{"formula": "Cs₆Tl₂Pb₇", "sg": "P1", "xc": "HSE06 hybrid DFT", "theoretical E_gap [eV]": 0.81}
{"formula": "CsCuO", "sg": "Cmcm", "xc": "HSE06 hybrid DFT", "theoretical E_gap [eV]": 2.20}
{"formula": "TmMg₃", "sg": "P6₃/mmc", "case": "no spin", "xc": "r2SCAN meta-GGA", "remark": "4f levels left out", "theoretical E_gap [eV]": 0.00}
{"formula": "AcMgAgP2", "sg": "P3m1", "xc": "HSE06 hybrid DFT", "theoretical E_gap [eV]": 1.37}
{"formula": "LiLuAu₂Cl₆", "sg": "P1̄", "xc": "HSE06 hybrid DFT", "theoretical E_gap [eV]": 3.48}
{"formula": "FrCsSe₂", "sg": "P6₃/mmc", "xc": "HSE06 hybrid DFT", "theoretical E_gap [eV]": 2.01}
{"formula": "V2AlB6", "sg": "R-3m", "xc": "r2SCAN meta-GGA", "theoretical E_gap [eV]": 0.00}
{"formula": "Ti₂N₂ICl", "sg": "P2/c", "xc": "r2SCAN+rVV10", "theoretical E_gap [eV]": 0.89}
{"formula": "cesium nonachlorodibismuthate", "sg": "R3m", "xc": "HSE06 hybrid DFT", "theoretical E_gap [eV]": 4.06, "lab value": "Cs3Bi2Cl9 (Pnma): optical gap 3.02 eV (UV-vis absorption)"}
{"formula": "double perovskite bismuth iron chromium oxide", "xc": "r2SCAN+rVV10", "theoretical E_gap [eV]": 1.16, "lab value": "Bi2FeCrO6 (phase not stated): band gap 1.5 eV (solar cell absorber, gap depends on Fe/Cr ordering)"}
{"formula": "calcium azide", "sg": "Fd3̄m", "xc": "HSE06 hybrid DFT", "theoretical E_gap [eV]": 5.57}
{"formula": "KLi₂CuMo₂O₈", "sg": "P3̄", "xc": "r2SCAN meta-GGA", "theoretical E_gap [eV]": 1.38}
{"formula": "Au₃P₃H₄", "sg": "C2/c", "case": "start: HSE06", "xc": "GW (G₀W₀@HSE06)", "theoretical E_gap [eV]": 3.84}
{"formula": "KAgBr₃", "sg": "Pnma", "xc": "r2SCAN meta-GGA", "theoretical E_gap [eV]": 0.00}
{"formula": "rubidium telluride", "sg": "P6₃/mmc", "xc": "HSE06 hybrid DFT", "theoretical E_gap [eV]": 2.27, "lab value": "Rb2Te (phase not stated): band gap 3.3 eV"}
{"formula": "SrCaF₄", "sg": "R3̄m", "xc": "vdW-DF3-opt2", "theoretical E_gap [eV]": 6.74}